DFT results

With GGA-PBEsol, we obtain for ZrTiNbAu (P4mm, tetragonal) (remark: without LO-TO splitting) a highest-frequency Γ mode without LO–TO splitting of 249 cm-1.

With r²SCAN, we obtain for RhPSe (P213) (remark: without LO-TO splitting) a highest-frequency Γ mode without LO–TO splitting of 395 cm-1.

Calculations on Ca2ScNbO6 (Fm-3m) with MACE-MPA-0 (machine-learned potential) (remark: without LO-TO splitting) yield a highest-frequency Γ mode without LO–TO splitting of 862 cm-1.

Calculations on MgHgTe2 (P-4m2, tetragonal) (biaxial ε∥ = +0.5%, (001) plane) with vdW-DF3-opt1 (remark: without LO-TO splitting) yield a highest-frequency Γ mode without LO–TO splitting of 245 cm-1.

With HSE, we obtain for SrHgSn (P6_3mc, hexagonal) (-1% axial strain in the [0001] direction) (remark: without LO-TO splitting) a highest-frequency Γ mode without LO–TO splitting of 141 cm-1.

With Stillinger-Weber (force field), we obtain for Cd3ZnTe4 (R3m, rhombohedral) (remark: without LO-TO splitting) a highest-frequency Γ mode without LO–TO splitting of 261 cm-1.

With PET-OMat-S (machine-learned potential), we obtain for Cd4Zn3S7 (R3m) (remark: without LO-TO splitting) a highest-frequency Γ mode without LO–TO splitting of 319 cm-1.

Calculations on BAl3P2Sb2 (Cm, monoclinic) with PET-OMat-S (machine-learned potential) (remark: without LO-TO splitting) yield a highest-frequency Γ mode without LO–TO splitting of 547 cm-1.

With GGA-PBEsol, we obtain for CsRb2Ir3Se6 (Cm, monoclinic) (fixed CsRb2Ir3S6 cell) (remark: without LO-TO splitting) a highest-frequency Γ mode without LO–TO splitting of 263 cm-1.

Calculations on AlIn2GaO6 (P-6m2) (on the lattice of ScIn2GaO6) with GGA-PBEsol (remark: without LO-TO splitting) yield a highest-frequency Γ mode without LO–TO splitting of 636 cm-1.

Calculations on LaInS2 (P6_3/mmc, hexagonal) with r²SCAN (remark: without LO-TO splitting) yield a highest-frequency Γ mode without LO–TO splitting of 264 cm-1.

Calculations on MgCd4Te5 (I-4m2, tetragonal) with PET-OMat-S (machine-learned potential) (remark: without LO-TO splitting) yield a highest-frequency Γ mode without LO–TO splitting of 257 cm-1.

With GGA-PBEsol, we obtain for zinc-blende AlP (F-43m) (+3% shear strain between [110] and [001]) (remark: without LO-TO splitting) a highest-frequency Γ mode without LO–TO splitting of 437 cm-1. Experiment gives unstrained AlP (zincblende, F-43m) a zone-centre TO phonon of 54.5 meV.

Calculations on 2H-WS2 (P63/mmc) (-1% biaxial strain in the (0001) plane) with rev-vdW-DF2 (remark: without LO-TO splitting) yield a highest-frequency Γ mode without LO–TO splitting of 435 cm-1. In the lab, WS2 (P63/mmc) shows a highest zone-centre phonon of 438 cm⁻¹ (at 300 K, by infrared reflectance, on a pressed pellet).

Calculations on chalcopyrite zinc germanium arsenide (biaxial ε∥ = +2.4%, (110) plane) with r²SCAN (remark: without LO-TO splitting) yield a highest-frequency Γ mode without LO–TO splitting of 265 cm-1. Experiment gives unstrained ZnGeAs2 (I-42d) a highest zone-centre phonon of 276 cm⁻¹ (room-temperature micro-Raman).

Calculations on CsBeAs (C2/m, monoclinic) with GGA-PBEsol (remark: without LO-TO splitting) yield a highest-frequency Γ mode without LO–TO splitting of 630 cm-1.

Calculations on triiron silicide (Fe3Si) (Fm-3m, cubic) (-0.8% axial strain in the [001] direction) with r²SCAN (remark: without LO-TO splitting) yield a highest-frequency Γ mode without LO–TO splitting of 348 cm-1.

With HSE, we obtain for aluminum antimonide (AlSb) (P6_3/mmc, hexagonal) (biaxial ε∥ = -2%, (0001) plane) (remark: without LO-TO splitting) a highest-frequency Γ mode without LO–TO splitting of 231 cm-1. In the lab, unstrained AlSb (F-43m) shows a highest zone-centre phonon of 319 cm⁻¹ (infrared reststrahlen reflectivity).

Calculations on V5Os (Cmmm, orthorhombic) with GGA-PBEsol (remark: without LO-TO splitting) yield a highest-frequency Γ mode without LO–TO splitting of 317 cm-1.

Calculations on NaAg2InCl6 (R3) with r²SCAN+D3(BJ) (remark: without LO-TO splitting) yield a highest-frequency Γ mode without LO–TO splitting of 279 cm-1.

With PET-OMat-S (machine-learned potential), we obtain for MnP-type palladium monosilicide (Pnma, orthorhombic) (remark: without LO-TO splitting) a highest-frequency Γ mode without LO–TO splitting of 359 cm-1.

With GGA-PBEsol, we obtain for silver chloride (AgCl) (P6_3mc, hexagonal) (remark: without LO-TO splitting) a highest-frequency Γ mode without LO–TO splitting of 210 cm-1. In the lab, AgCl (Fm-3m) shows a highest zone-centre phonon of 119 cm⁻¹ (25 K, far-infrared reflection).

Calculations on CrIr3 (Pm-3m, cubic) (+2% axial strain in the [111] direction) with GGA-PBEsol (remark: without LO-TO splitting) yield a highest-frequency Γ mode without LO–TO splitting of 194 cm-1.

Calculations on Zn2CoSn (P6_3/mmc, hexagonal) with HSE (remark: without LO-TO splitting) yield a highest-frequency Γ mode without LO–TO splitting of 263 cm-1.

With GGA-PBEsol, we obtain for Ba2HFI2 (P-4m2, tetragonal) (fixed Ba2HFBr2 cell) (remark: without LO-TO splitting) a highest-frequency Γ mode without LO–TO splitting of 840 cm-1.

Calculations on AuCuGa2O4 (P-6m2, hexagonal) (pressure: 4 GPa) with r²SCAN (remark: without LO-TO splitting) yield a highest-frequency Γ mode without LO–TO splitting of 764 cm-1.

Calculations on Hg4S3Te (P3m1, trigonal) with PET-OMAD-S (machine-learned potential) (remark: without LO-TO splitting) yield a highest-frequency Γ mode without LO–TO splitting of 280 cm-1.

With r²SCAN, we obtain for TaCuAl (Imma, orthorhombic) (remark: without LO-TO splitting) a highest-frequency Γ mode without LO–TO splitting of 517 cm-1.

Calculations on SiSn (P6_3mc, hexagonal) (biaxial ε∥ = -1%, (0001) plane) with PET-OMAD-S (machine-learned potential) (remark: without LO-TO splitting) yield a highest-frequency Γ mode without LO–TO splitting of 346 cm-1.

Calculations on HfPt4S10 (C2/m, monoclinic) with rVV10 (remark: without LO-TO splitting) yield a highest-frequency Γ mode without LO–TO splitting of 337 cm-1.

With GGA-PBEsol, we obtain for CoPdNi2 (R3m) (+1.2% biaxial strain in the (0001) plane) (remark: without LO-TO splitting) a highest-frequency Γ mode without LO–TO splitting of 307 cm-1.

Calculations on RbAgH2I4 (I222, orthorhombic) with r²SCAN (remark: without LO-TO splitting) yield a highest-frequency Γ mode without LO–TO splitting of 700 cm-1.